Calculated properties

Compound  Space group  Case  lab value  Method  Theoretical VBM–CBM gap [eV]
AgIn2Sb  Cm, No. 8  -  -  optB88-vdW  0.00
AgF2H  P6_3/mmc, No. 194  +4.5% shear strain between [1-100] and [0001]  -  RS-DDH  6.16
AuZn  Pmma, No. 51  on the lattice of AuAg  unstrained AuZn (CsCl type, Pm-3m): band gap 0 eV (a metal, no gap)  HSE12  0.00
BeHg3S4  I-42m, No. 121  +0.5% biaxial strain in the (001) plane  -  evGW0@r2SCAN  1.37
RbNaLiH3  Imm2, No. 44  -  -  HSE06 hybrid DFT  3.72
Mg2CdHgZnSe5  Cm, No. 8  -  -  HISS+SOC  2.23
GaAs  P4_2/mnm, No. 136  -  GaAs (sphalerite, F-43m): band gap 1.43 eV (at Γ)  evGW0@r2SCAN  1.29
CaYAgGa  F-43m, No. 216  -  -  r2SCAN meta-GGA  0.00
LaAgSi  I4_1md, No. 109  +1.2% biaxial strain in the (001) plane  -  HSE06 hybrid DFT  0.00
Zn2SnGeP4  I-4, No. 82  -  -  HSE06 hybrid DFT  1.91
NbRhGe  F-43m, No. 216  +1.5% uniaxial strain along [110]  -  revM11  5.76
Cs3Bi2Br9  P-3m1  -  band gap 2.5 eV  evGW0@r2SCAN  4.35
NbAgCo2Ni2  Imm2, No. 44  -  -  HSE06 hybrid DFT  0.00
Li5CuO4  C2/m, No. 12  -0.5% biaxial strain in the (100) plane  -  PBEsol+U  0.87
BaN6  Fddd  -  -  B3LYP+SOC  5.27
NiRhF6  R-3, No. 148  -  -  HSE06 hybrid DFT  2.21
InS  R-3m, No. 166  -1% biaxial strain in the (0001) plane  unstrained InS (orthorhombic, Pnnm): band gap 2.11 eV (single crystal, 10 K, optical absorption)  B1WC  1.80
Nb2MoRu  Fm-3m, No. 225  -  -  HSE06 hybrid DFT  0.00
MnP  Cmcm, No. 63  -  MnP (Pnma): band gap 0 eV (a metal, no gap)  PBEsol+DMFT  0.00
Sr2HgO2Cl2  C2/m  +0.5% biaxial strain in the (001) plane  -  TASK  4.86
TiPd5Si4  P4/mmm, No. 123  -  -  HSE06 hybrid DFT  0.00
breithauptite (NiSb)  -  -  -  optB88-vdW  0.00
Mg4NiZn3  P4/mmm, No. 123  -  -  r2SCAN+rVV10  0.00
As2S5  Fdd2, No. 43  -  As2S5 (amorphous): optical gap 2.2 eV (optical absorption edge)  r2SCAN0  3.94